First-principles data

When hexagonal K₆MnTe₄ (P6₃mc, hexagonal) is calculated with r2SCAN+rVV10, the maximal altermagnetic spin-splitting energy is 0.04 eV and the energy of the lowest non-altermagnetic order relative to the lowest altermagnetic order is 0.0 meV per magnetic atom.
We ran r²SCAN on Sc3Zr15In2 (Pm) and found that its atomic volume is 23.2 Å3/atom.
When ZrSnCl6 (P31c) is calculated with G₀W₀@r2SCAN, before the exciton, the calculated G0W0 band gap without excitonic effects is 4.96 eV.
In the lab, Sr4Fe4O11 (Cmmm) shows an ordered moment of 3.55 μB (orthorhombic oxygen-vacancy-ordered perovskite, powder, for Fe, neutron diffraction). We ran r2SCAN+U on orthorhombic Sr₄Fe₄O₁₁ (Cmmm, orthorhombic) and found that its maximum local moment m_max is 3.71 μ_B, its volume magnetization μ_0M is 0.00 T, its absolute DOS spin polarization at E_F is 0.0 % and its lowest energy among non-FM spin configurations, referenced to FM is -62.3 meV per magnetic atom.